Simulation summary

Q: What does r2SCAN give for a 2D sheet of CdTeMoO$_{6}$ (uniaxial strain ε$_{yy}$ = +3%, y in-plane and ⊥ shortest lattice vector)?
A: The ⟨d$_{NN}$⟩ is 1.863 Å, the separation of the outermost nuclei along the surface normal is 7.846 Å, the minimum first-shell distance around O is 1.708 Å, the maximum first-shell O–neighbour separation r$_{max}$ is 1.886 Å and the in-plane transverse strain is -2.169 %.

Task: estimate the PBE result for β-PbO2 (P42/mnm).
Answer: lowest optical phonon frequency at Γ (imaginary shown as negative) 38.66 cm-1

Task: estimate the PW91 result for Hg2BiCl (R3m).
Answer: calculated VBM–CBM gap 0.00 eV

Task: estimate the PBEsol result for chalcopyrite AISe (I-42d).
Answer: average volume per atom 27.3 Å³ per atom
When it is measured, the volume is 27.27 Å³/atom (diffraction).

Task: estimate the PBEsol result for ScAsGa$_{4}$Al$_{2}$N$_{8}$ (I-4m2) (keeping the ScInGa$_{4}$Al$_{2}$N$_{8}$ lattice).
Answer: N(E) within ~0.4 eV of E$_{F}$ 0.084 states/eV per atom

Q: What does SevenNet-0 (machine-learned potential) give for Cu$_{6}$SnGe (Pmm2) (+1% [001] uniaxial strain)?
A: The average volume per atom is 13.6 Å³ per atom.

Q: What does PBE give for Sc$_{2}$GaN$_{3}$ (Immm) (at 20 GPa)?
A: The lowest optical phonon frequency at Γ (imaginary shown as negative) is 159.9 cm-1, the average high-frequency dielectric constant is 9.547 and the orientationally averaged refractive index in the long-wavelength limit is 3.090.

Task: estimate the PBEsol result for PbSi$_{5}$N$_{8}$ (F-43m).
Answer: lowest optical phonon frequency at Γ (imaginary shown as negative) 176.4 cm-1, average high-frequency dielectric constant 6.363, orientationally averaged refractive index in the long-wavelength limit 2.522 and birefringence Δn (n$_{e}$ − n$_{o}$) 0.000

Task: estimate the PBEsol result for BaCaZr$_{2}$O$_{6}$ (Pm).
Answer: calculated VBM–CBM gap 3.07 eV

Q: What does PBEsol give for Rb$_{2}$SrSnIBr$_{5}$ (Pmmm)?
A: The maximum first-shell Rb–neighbour separation r$_{max}$ is 4.357 Å.

Task: estimate the PET-MAD-S 1.6 (machine-learned potential) result for Na4LiF5 (I4/mmm) (-2% biaxial strain in the (001) plane).
Answer: average volume per atom 11.1 Å³ per atom

Q: What does PBEsol give for InGaAsSb (Pmm2) (-1.2% biaxial strain parallel to (100))?
A: The average volume per atom is 28.0 Å³ per atom.

Task: estimate the optB88-vdW result for Hg$_{7}$S$_{4}$Se$_{3}$ (R3m).
Answer: E$_{f}$ -0.35 eV per atom

Q: What does PBE give for LiNiO$_{2}$ (lithium nickel dioxide) (P4/mmm) (under biaxial strain of +1.5% in the (110) plane, other dimensions fixed)?
A: The net magnetization is 0.08 μ_B/atom.

Q: What does LDA give for Pb2SnHfO6 (P4/mmm) (on the lattice of Pb2SnTiO6)?
A: The calculated minimum direct energy gap is 2.458 eV.

Q: What does r2SCAN give for PtP$_{2}$ (platinum diphosphide) (Pa-3) (keeping the PtAs$_{2}$ lattice)?
A: The polycrystalline Poisson's ratio ν (Hill average) is 0.091, the longitudinal wave speed c$_{L}$ in a polycrystal is 5.135 km s⁻¹, the transverse wave speed c$_{T}$ in a polycrystalline solid is 3.445 km s⁻¹ and the Debye temperature Θ$_{D}$ from the average sound velocity is 426.8 K.